Computed values

compound, space group, experiment, theory, V/N [Å^3/atom]
Sn2Ag, #225, -, PET-OMat-S (machine-learned potential), 26
AuCu5, P2/m, -, DFT (PBE), 13
CuCoSbAs, #156, -, DFT (PBEsol), 16
ScTh3, #221, -, DFT (LDA), 28
AlGaP2, #156, -, DFT (PBE), 21
LuYO3, #194, -, PET-MAD-S 1.6 (machine-learned potential), 15
Ba4Se3S5, #1, -, MACE-MPA-0+D3(BJ) (machine-learned potential), 31
MgGaInO4, #160, -, MACE-MPA-0+D3(BJ) (machine-learned potential), 12
rhombohedral Sb, -, volume 30.20 Å³/atom (diffraction), DFT (LDA), 30
MoTiN, #119, -, DFT (PBE), 12
ZnCaBaN2, #63, -, DFT (LDA), 18
AlGa2SbAs2, #5, -, MACE-MPA-0 (machine-learned potential), 25
chalcopyrite GaAgS2, #122, volume 21.15 Å³/atom (diffraction), PET-OMat-S (machine-learned potential), 22
InSe, #160, -, DFT (LDA), 28
Sn3SiGe4, P-43m, -, GFN1-xTB (tight binding), 27
SnMgNi2, #225, volume 14.17 Å³/atom (diffraction), DFT (r2SCAN), 14
NiZnSn2, P-3m1, -, PET-OMat-S (machine-learned potential), 20
MoWGe2Si2, #12, -, DFT (PBEsol), 14
NiSeS, #14, -, DFT (PBEsol), 15
Ga2Al3As5, R3m, -, PET-MAD-S 1.6+D3(BJ) (machine-learned potential), 23
H4Pb2CuO4Br2, P4mm, -, PBE+U, 16
AlGaIn2N4, #82, -, GFN1-xTB (tight binding), 15
BiSb3Se3Te3, #8, -, r2SCAN+D3(BJ), 30
Pb4TeS3, Pm-3m, -, DFT (PBE), 30
AgCuBr2, #115, -, DFT (LDA), 24
TiTa, #221, -, optB88-vdW, 17
Ga, Fm-3m, "Ga (Cmcm): volume 18.68 Å³/atom (257 K, diffraction)", PET-OMat-S (machine-learned potential), 19
HfSiC2, R3m, -, DFT (PBE), 13
MgGeAs2, #122, -, DFT (r2SCAN), 25
ZnGeN2, #156, ZnGeN2 (Pna21): volume 11.40 Å³/atom (diffraction), SevenNet-l3i5 (machine-learned potential), 12
alpha-SnO, P4/nmm, volume 17.46 Å³/atom (diffraction), r2SCAN+rVV10, 17
quartz (SiO2), #152, "volume 12.58 Å³/atom (298 K, diffraction)", DFT (PBEsol), 12